According to r2SCAN+rVV10, fischesserite (Ag₃AuSe₂) has a V/N of 20.5 Å³ per atom. In the lab, it shows a volume of 20.62 Å³/atom (diffraction).
At the r²SCAN level, Na₂S₂ [Immm] shows a V/N of 23.4 Å³ per atom. Experiment gives Na2S2 (R-3m) a volume of 26.23 Å³/atom (diffraction).